Computed values

With DFT-LDA, we obtain for a two-dimensional (2D) nanosheet of Mn$_{2}$SeTe a DOS near E$_{F}$ (about ±0.2 eV) of 0.713 states/eV per atom, an electron spin polarization in an energy window around E$_{F}$ of 23.02 % and a maximum local spin moment of 1.342 μB. With r2SCAN meta-GGA, we obtain for CoNiGeSi (Pm) a DOS near E$_{F}$ (about ±0.2 eV) of 0.330 states/eV per atom. Calculations on orthorhombic CoFeTe₂ (Imm2, orthorhombic) ((001) plane strained biaxially by -1.2%) with PET-OMat-S (machine-learned potential) yield a volume per atom of 17.7 Å³/atom. With TASK, we obtain for MgZnO$_{2}$ (P3m1) a theoretical smallest valence-to-conduction band gap at the same k-point of 3.351 eV. Experiment gives MgZnO2 (alloy, P63mc) a band gap of 4.5 eV (film). Calculations on Pb$_{9}$Si$_{2}$C$_{5}$ (Pm) with GGA-PBEsol yield a mean radius of the first coordination shell around the lead site of 2.942 Å. Calculations on defect chalcopyrite cadmium thiogallate (I$\bar{4}$) (+3% uniaxial deformation along [100], cell otherwise fixed) with HSE06@PBE yield a theoretical E$_{gap}$ of 3.05 eV. When unstrained CdGa2S4 (I-4) is measured, the band gap is 3.44 eV. Calculations on CuO$_{2}$ (copper peroxide) (Cmcm) (pressure: 10 GPa) with r²SCAN+D3(BJ) yield a maximum first-shell bond length around copper of 1.999 Å and a relative volume change of -5.718 %. Calculations on SnSi$_{2}$O$_{6}$ (C222) ([010] axis strained uniaxially by +2.4%) with HSE06@PBE yield a theoretical E$_{gap}$ of 5.10 eV. Calculations on Ba$_{2}$TiNbO$_{6}$ (P4/mmm) with GGA-PBE yield a DOS near E$_{F}$ (about ±0.2 eV) of 0.215 states/eV per atom. With GGA-PBEsol, we obtain for HfZrO$_{4}$ (HZO) (R$\bar{3}$m) a volume per atom of 10.7 Å³/atom. Calculations on Cs$_{2}$PbMgBr$_{6}$ (Pmm2) with SevenNet-l3i5 (machine-learned potential) yield a ΔE$_{f}$ of -1.53 eV/atom. Calculations on PdSb (F-43m) with GGA-PBEsol yield a ΔE$_{f}$ of 0.01 eV/atom. Calculations on YPt$_{2}$ (Fd$\bar{3}$m) with rev-vdW-DF2 yield a DOS near E$_{F}$ (about ±0.2 eV) of 0.572 states/eV per atom. With r2SCAN meta-GGA, we obtain for TiNiGe$_{2}$Si$_{2}$ (C2) (pressure: 20 GPa) a volume per atom of 12.6 Å³/atom. Calculations on Zr$_{2}$VN$_{3}$ (C2/m) with GGA-PBEsol yield a volume per atom of 11.0 Å³/atom. Calculations on ZrHf$_{3}$Si$_{8}$ (C222) with GGA-PBEsol yield a volume per atom of 15.9 Å³/atom.